DFT results

1. IrO2 (space group P42/mnm), (100) surface, 11.2 Å film: PBEsol density of states within about 0.2 eV of the Fermi level 0.800 states/eV per atom
2. KCl(001) surface, film thickness 15.6 Å: r²SCAN ionization potential 6.6 eV [measured: KCl (Fm-3m): ionisation energy = 8.6 eV (slow-electron absorption)]
3. SnSb<sub>2</sub>Te<sub>4</sub> (space group R-3m): PBE (remark: doubtful: the gap is so narrow that the bands may be crossed or inverted) calculated smallest direct gap 0.095 eV
4. AlRhCo<sub>2</sub>(110) surface (space group Pmmm), film thickness 8.4 Å: LDA (remark: doubtful: it includes the strain energy of another functional's geometry) surface energy 2.3 J/m²
5. In2GaAlN4 (space group P3m1), (11-20) surface, 5.1 Å film: LDA (remark: doubtful: it includes the strain energy of another functional's geometry) surface energy 1.8 J/m²
6. Sc3C2F (space group P-3m1): MACE-MPA-0 (machine-learned potential) volume 13 Å³ per atom
7. ordered In<sub>0.5</sub>Ga<sub>0.5</sub>N (space group P-4m2), Co<sub>Ga</sub> center, biaxial ε<sub>∥</sub> = -2% on (001), doping level 1/8: PET-OMat-S (machine-learned potential) substitution energy 2.8 eV
8. ordered Ga<sub>0.5</sub>Al<sub>0.5</sub>N (space group P3m1), neutral Al<sub>Ga</sub> center (site 2 of 3), relative to the pure elements, supercell of 48 atoms: optB88-vdW (remark: doubtful: it includes the strain energy of another functional's geometry) defect formation energy -2.3 eV
9. Hf<sub>3</sub>Ge<sub>2</sub> (space group P4/mbm): LDA density of states within about 0.2 eV of the Fermi level 0.704 states/eV per atom
10. InSb<sub>3</sub>Se<sub>6</sub> (space group Cm), neutral V<sub>Se</sub> center (site 5 of 6), relative to the pure elements, supercell of 30 atoms: PET-MAD-S 1.6+D3(BJ) (machine-learned potential) defect formation energy 1.8 eV
11. Li<sub>3</sub>Bi(0001) surface (space group P6<sub>3</sub>/mmc), film thickness 8.5 Å: PBE electron affinity 2.1 eV
12. wurtzite MgO(11-20) surface, film thickness 8.3 Å: HSE06+D3(BJ) ionization potential 6.7 eV [measured: MgO (Fm-3m): ionisation energy = 9.1 eV (UPS)]